First-principles data

Cu3Ni12Co (P4/mmm)
functional: PBEsol+DMFT
calculated band gap Eg: 0.00 eV

C10H10Cl2N2Pd (C2/m)
functional: HSE
calculated band gap Eg: 3.93 eV

La2Fe2O3S2 (I4/mmm)
functional: GGA-PBEsol
calculated band gap Eg: 0.00 eV

Ga5IrZr (P4/mmm), +2% biaxial strain in the (001) plane
functional: PBEsol+SOC
calculated band gap Eg: 0.00 eV

AuRh4Mn (P-1)
functional: HSE03
calculated band gap Eg: 0.00 eV

C18H12N2O2 (P-1)
functional: HSE06+D3(BJ)
calculated band gap Eg: 1.90 eV
experimental value: C18H12N2O2 (P-1): optical gap = 2.1 eV (film, UV-Vis absorption onset)

AlNaSi (P4/nmm), +2% biaxial strain in the (001) plane, other dimensions held
functional: PBEsol+D3(BJ)
calculated band gap Eg: 0.00 eV
experimental value: unstrained AlNaSi (P4/nmm): band gap = 0 eV (a metal, no gap)

Cs2SnPbSe6 (P1), +2% biaxial strain in the (001) plane, other dimensions held
functional: HSE
remark: doubtful: it relaxed to a cell whose proportions differ from the given one's by over 8%
calculated band gap Eg: 1.42 eV

F (Cmce), at 8 GPa
functional: HSE06+D3
calculated band gap Eg: 6.14 eV

SnAsSe (Pnna), on the lattice of GeAsSe
functional: HSE
calculated band gap Eg: 1.71 eV

Ba2AsH (P4/nmm)
functional: HSE
calculated band gap Eg: 1.31 eV

InLa6Ge2 (P-62m)
functional: GGA-PBEsol
calculated band gap Eg: 0.00 eV